orthorhombic La₃Co₈B₂Si₄ (space group Fmmm) was studied in DFT (PBE), where its max. atomic spin moment ms equals 0.000 Bohr magnetons.

Within DFT (PBEsol), InSbNi2O6 (space group R3) is found to have a max. atomic spin moment ms of 1.386 Bohr magnetons. In the lab, InSbNi2O6 (R3) shows an ordered moment of 1.89 μB (for Ni, at 1.7 K, by neutron diffraction, on a powder).

Within PBE+U, Eu2NiSi12 (space group P4/nbm) is found to have a max. atomic spin moment ms of 6.700 Bohr magnetons.

Within PBE+U, orthorhombic MgNi₁₁O₁₆ (space group C222) is found to have a max. atomic spin moment ms of 1.780 Bohr magnetons.

MnFe2Al (space group I4/mmm) (at 12 GPa) was studied in DFT (r2SCAN), where its max. atomic spin moment ms equals 2.449 Bohr magnetons.

Within PBE+U, trirutile ferrous tantalate is found to have a max. atomic spin moment ms of 3.750 Bohr magnetons. Experimentally, it has an ordered moment of 4.08 μB (for Fe).

Ba5Mn5O14 (space group P-3m1) was studied in DFT (r2SCAN), where its max. atomic spin moment ms equals 3.310 Bohr magnetons.

Within DFT (PBE), antifluorite dipotassium hexabromorhenate (space group Fm3̄m) (under biaxial strain of +1.2% in the (001) plane) (remark: not the ground state) is found to have a max. atomic spin moment ms of 2.352 Bohr magnetons, an elastic strain energy of 0.369 meV atom⁻¹ and an average in-plane stress (σxx + σyy)/2 (tensile > 0) of 0.172 GPa.

Within PBE+U, Ag2CoCrF7 (space group Imma) is found to have a max. atomic spin moment ms of 2.940 Bohr magnetons.

Within PBE+U, hexagonal EuFe₆Ga₂Ge₄ (space group P6/mmm) is found to have a max. atomic spin moment ms of 6.720 Bohr magnetons.

rhombohedral AgCrTe₂ (space group R3m) (under biaxial strain of +2% in the (0001) plane) was studied in DFT (PBE), where its max. atomic spin moment ms equals 3.097 Bohr magnetons, its elastic strain energy equals 3.805 meV atom⁻¹ and its average in-plane stress (σxx + σyy)/2 (tensile > 0) equals 1.136 GPa.

rhombohedral NiCr₃O₇ (space group R3̄) was studied in DFT (r2SCAN), where its max. atomic spin moment ms equals 2.280 Bohr magnetons.

AgVO2 (space group P41212) was studied in DFT (r2SCAN), where its max. atomic spin moment ms equals 1.820 Bohr magnetons.

orthorhombic MgFe₅O₈ (space group Imm2) was studied in DFT (r2SCAN), where its max. atomic spin moment ms equals 4.070 Bohr magnetons.

Within DFT (PBE), tetragonal Nb₉Mn₂Ni₂Ge (space group I4/mcm) is found to have a max. atomic spin moment ms of 2.030 Bohr magnetons.

Within DFT (r2SCAN), orthorhombic Na₂MnInF₇ (space group Ima2) is found to have a max. atomic spin moment ms of 4.600 Bohr magnetons.